formula  symmetry  system  expt.  theory  remark  result
(11-20)-oriented Cu2InScO4 surface  No. 164  8.1 Å thick layer  -  SevenNet-l3i5 (machine-learned potential)  -  surface energy γ 0.8 J/m^2
(110)-oriented Th3B2C3 surface  No. 10  10.4 Å thick layer  -  DFT (PBEsol)  -  average nearest-neighbour interatomic distance 2.012 angstrom; slab thickness between the outermost nuclei 8.409 angstrom; smallest interatomic separation 1.453 angstrom
(010)-oriented ordered Ga0.6Al0.4P0.8As0.2 surface  No. 8  3.9 Å thick layer  -  HSE06@PBE  -  calculated band gap Eg 2.7 eV
rutile-type zirconia  -  neutral interstitial oxygen (O_i), zirconium-rich, 24 atoms/cell  -  DFT-LDA  doubtful: it includes the strain energy of another functional's geometry  energy of formation 6.1 eV
(11-20)-oriented ZnHfSb2 surface  No. 160  9.0 Å thick layer  -  PET-OMat-S (machine-learned potential)  -  surface energy γ -0.3 J/m^2
ordered Na5InSe1.5S2.5  No. 1  -  -  DFT (PBEsol)  -  volume 24 Å³/atom
ordered Ga0.875Al0.125P  No. 156  neutral aluminum-on-phosphorus antisite defect (Al_P) (site 1 of 8), 48-atom simulation cell  -  DFT (PBEsol)  doubtful  total spin moment per cell 0.117 Bohr magnetons; maximum spin magnetic moment on a single atom 0.013 Bohr magnetons
Na2Be2O3  P21/c  (001) surface, 7.4 Å film  -  DFT (PBEsol)  -  CBM depth below vacuum 1.7 eV
(100)-oriented NiAl2 surface  No. 12  18.9 Å thick layer  -  EAM (force field)  -  surface energy γ 1.6 J/m^2
lithium (Li)  No. 229  -  plasma energy 6.4 eV (by fitting optical data)  PBE+D3  -  near-Fermi-level density of states (DOS, window half-width ≈ 0.4 eV) 0.480 states/eV per atom; intraband plasma frequency ωp (isotropic average) 6.862 eV; orientationally averaged ρλ figure of merit 9.011 10⁻¹⁶ Ω m²
RuCuAl4  R-3m  neutral Al vacancy (4-fold site), 24-atom cell  -  DFT (PBE)  -  near-Fermi-level density of states (DOS, window half-width ≈ 0.4 eV) 0.445 states/eV per atom
C49 TiSi2  Cmcm  (001) surface, 8.9 Å film  TiSi2 (Fddd): work function 3.95 eV  DFT (PBEsol)  -  WF 4.6 eV
KTlTiF6  No. 156  -  -  AM05  doubtful  electron effective mass m* 8.10 mₑ
GeSi2N4  No. 122  neutral silicon-on-germanium antisite defect (Si_Ge), vs. pure elements, 28 atoms/cell  -  DFT (PBE)  -  energy of formation -2.3 eV
CrMoN2  No. 156  -  -  r2SCAN meta-GGA  doubtful  near-Fermi-level density of states (DOS, window half-width ≈ 0.4 eV) 0.552 states/eV per atom
(11-20)-oriented SrAlGeH surface  No. 156  8.5 Å thick layer  -  optB88-vdW  -  CBM depth below vacuum 3.5 eV